compound & symmetry & system & lab value & functional & atomic volume [Å³/atom] \\
\hline
Sn$_3$ZrS$_4$Se$_4$ & P3m1, No. 156 & - & - & rev-vdW-DF2 & 24 \\
Tl3VSe4 & I-43m & - & - & revPBE & 32 \\
GeSi$_2$N$_4$ & R3m, No. 160 & at 10 GPa & - & DFT-LDA & 8 \\
ordered W$_{0.5}$Mo$_{0.5}$Co$_3$ & P$\bar{6}$m2, No. 187 & at 10 GPa & - & EAM (force field) & 12 \\
wurtzite CdTe & P6$_3$mc, No. 186 & - & CdTe (F-43m): volume 34.01 Å³/atom (diffraction) & PBE+D3(BJ) & 35 \\
Pt2CuAl5 & Pm & +3% biaxial strain in the (010) plane & - & GGA-PBEsol & 15 \\
Ge$_5$Si$_9$ & C2, No. 5 & +1.6% biaxial strain in the (001) plane & - & GGA-PBE & 22 \\
Ta$_2$Nb$_4$C$_3$ & C2/m, No. 12 & - & - & PET-OMAD-S (machine-learned potential) & 14 \\
SnSi7 & P-43m & - & - & PET-OMAD-S (machine-learned potential) & 22 \\
bcc V & - & - & volume 13.72 Å³/atom (diffraction) & r²SCAN & 13 \\
Si$_2$CGe & P3m1, No. 156 & - & - & PET-OMat-S (machine-learned potential) & 15 \\
GaCsOS & Pmm2, No. 25 & - & - & MACE-MPA-0 (machine-learned potential) & 24 \\
zinc-blende GaAs & - & at 3 GPa & GaAs (F-43m) at ambient pressure: volume 22.59 Å³/atom (diffraction) & MS2 & 22 \\
B2 OsHf & - & - & volume 16.99 Å³/atom (diffraction) & GGA-PBE & 17 \\
NbTiO$_4$ & I$\bar{4}$m2, No. 119 & +1.2% biaxial strain in the (001) plane & - & MACE-MPA-0 (machine-learned potential) & 13 \\
Pb2NBr & R-3m & - & - & r²SCAN & 24 \\